{"formula": "TiVSi2", "sg": "Pmm2", "case": "+2.4% biaxial strain in the (010) plane", "xc": "MACE-MPA-0 (machine-learned potential)", "volume per atom [Å^3/atom]": 14}
{"formula": "Nb1 Se4 V1", "sg": "P21/c, #14", "case": "non-spin-polarized", "xc": "PBEsol", "lattice parameter along the a axis [angstrom]": 6.495, "length of lattice vector b [angstrom]": 6.373, "c lattice constant [angstrom]": 6.491, "ρ_calc [g/cm^3]": 6.441, "nearest-neighbor distance averaged over all atoms [angstrom]": 2.468}
{"formula": "selenium diiodide", "sg": "P42/mnm, #136", "xc": "r2SCAN+D3(BJ)", "volume per atom [Å^3/atom]": 42}
{"formula": "Al2GaP2As", "sg": "Cm", "xc": "AM05", "hole effective mass (harmonic mean over directions) [m0]": 0.353}
{"formula": "Pt2 S1 Te1", "case": "two-dimensional crystal", "xc": "LDA", "density of states N(E) averaged over approximately E_F ± 0.2 eV [states/eV per atom]": 0.552}
{"formula": "Fe4Co3Mn", "sg": "Cmmm", "xc": "PBE", "ΔE_f [eV/atom]": 0.0}
{"formula": "Nb1 O6 Ta2", "sg": "P-3m1, #164", "case": "-1.2% (0001) biaxial strain", "xc": "CHGNet 0.3.0 (machine-learned potential)", "volume per atom [Å^3/atom]": 10}
{"formula": "Ag1 Fe5 Ni4 Pt2", "sg": "Pmm2, #25", "case": "shear strain of +2.25% between the [010] and [001] directions", "xc": "TPSS", "density of states N(E) averaged over approximately E_F ± 0.4 eV [states/eV per atom]": 0.770, "DOS spin polarization near E_F [%]": -49.51, "maximum atom-resolved spin moment [μB]": 2.848}
{"formula": "Sc4InN5", "sg": "R-3m", "case": "+3.38% shear strain between [0001] and [1-100]", "xc": "PBEsol", "nearest-neighbor distance averaged over all atoms [angstrom]": 2.211, "shortest In–neighbor distance in the first coordination shell [angstrom]": 2.238, "maximum first-shell In–neighbour separation r_max [angstrom]": 2.337}
{"formula": "Ga3 Os1", "sg": "P42/mnm, #136", "xc": "r2SCANh", "computed lowest direct band-gap energy E_dir [eV]": 1.633}
{"formula": "Mo2 Nb2 S5 Se3", "case": "two-dimensional crystal", "xc": "rSCAN", "work function φ [eV]": 6.0}
{"formula": "Pb3 S4 Sn1", "sg": "P4/mmm, #123", "case": "+0.8% (110) biaxial strain", "xc": "PET-OMat-S (machine-learned potential)", "energy relative to the unstrained structure [meV/atom]": 1.354, "direction-averaged in-plane stress σ_ip (positive for tension) [GPa]": 1.008}
{"formula": "Mg1 Se2 Sn1", "sg": "P4mm, #99", "xc": "LDA", "remark": "doubtful: the gap is so narrow that the bands may be crossed or inverted", "computed lowest direct band-gap energy E_dir [eV]": 0.420}
{"formula": "N5 Nb2 Ti2 Zr1", "sg": "Cm, #8", "xc": "PBE", "⟨d⟩ from the Nb site to its 6 NNs [angstrom]": 2.216}
{"formula": "Pb3Zr2SnO9", "sg": "Pm", "xc": "MACE-MPA-0 (machine-learned potential)", "frequency of the lowest Γ-point optical mode (negative values denote imaginary frequencies) [cm^-1]": -61.55}
{"formula": "WRuIr2O8", "sg": "Cmmm", "case": "-3% biaxial strain in the (100) plane, other dimensions held", "xc": "PBE", "computed band gap [eV]": 0.0}
{"formula": "Na2Hf3Cl8", "sg": "R3m", "xc": "r2SCAN", "volume per atom [Å^3/atom]": 23}
{"formula": "V5W5Si6", "sg": "Cm", "xc": "PBE", "maximum atom-resolved spin moment [μB]": 0.000}
{"formula": "niobium arsenide", "sg": "P63/mmc, #194", "xc": "RPBE", "density of states N(E) averaged over approximately E_F ± 0.2 eV [states/eV per atom]": 0.597}
{"formula": "GeSiO4", "sg": "P321", "case": "-2.4% biaxial strain in the (0001) plane, other dimensions held", "xc": "PBE", "hole effective mass (harmonic mean over directions) [m0]": 2.180, "energy relative to the unstrained structure [meV/atom]": 5.669, "direction-averaged in-plane stress σ_ip (positive for tension) [GPa]": -2.090}
{"formula": "hafnium titanate", "sg": "P-4m2, #115", "xc": "PBEsol", "computed band gap [eV]": 2.4, "experiment": "HfTiO4 (orthorhombic, Pbcn): optical gap = 3.42 eV (nanostructure, nanocrystalline sputtered film, allowed indirect transition, optical transmission)"}
{"formula": "Br1 P1 Sc2", "sg": "P4/mmm, #123", "case": "under 4 GPa pressure", "xc": "rSCAN", "density of states N(E) averaged over approximately E_F ± 0.2 eV [states/eV per atom]": 1.112, "average v_F [10⁵ m/s]": 2.796}
{"formula": "orthorhombic perovskite barium metaplumbate", "case": "starting from the C2/m structure", "xc": "PBEsol", "ρ_calc [g/cm^3]": 8.330, "nearest-neighbor distance averaged over all atoms [angstrom]": 2.270, "lattice parameter along the a axis [angstrom]": 6.020, "length of lattice vector b [angstrom]": 8.512, "c lattice constant [angstrom]": 6.109, "shortest Pb–X distance (X any atom) [angstrom]": 2.169, "experiment": "a = 6.007, b = 8.476, c = 6.063 Å (diffraction, on the paper's own axes); BaPbO3 (perovskite type): density = 8.352 g/cm³ (X-ray cell volume)"}
{"formula": "PbGe2Te3", "sg": "P-3m1", "xc": "PBE", "bulk modulus K [GPa]": 45}
{"formula": "Co3 Ir1 Ru2 Ta2", "sg": "C2/m, #12", "xc": "PBEsol", "density of states N(E) averaged over approximately E_F ± 0.2 eV [states/eV per atom]": 0.980}
{"formula": "Al1 Ga1 In2 O6", "sg": "R3, #146", "xc": "HSE06@PBE", "computed band gap [eV]": 3.8}
{"formula": "potassium cadmium trichloride", "sg": "Pm-3m, #221", "xc": "PBE0@PBE", "computed band gap [eV]": 3.7}
{"formula": "delta2-molybdenum mononitride", "case": "+1% (0001) biaxial strain", "xc": "PBE", "density of states N(E) averaged over approximately E_F ± 0.2 eV [states/eV per atom]": 0.473, "average v_F [10⁵ m/s]": 6.818}
{"formula": "Cd1 O6 Si2 Sn1", "sg": "C2/c, #15", "xc": "PBEsol", "volume per atom [Å^3/atom]": 13}
{"formula": "zirconium thallium carbide MAX phase", "case": "-3% (11-20) biaxial strain", "xc": "PBEsol", "remark": "doubtful", "energy relative to the unstrained structure [meV/atom]": 31.65}
{"formula": "B6 Ba2 Co1 O12", "sg": "R-3, #148", "xc": "PBE+U", "ΔE_f [eV/atom]": -2.9}
{"formula": "CoNiPCl", "sg": "P3m1", "xc": "PET-OMat-S (machine-learned potential)", "volume per atom [Å^3/atom]": 16}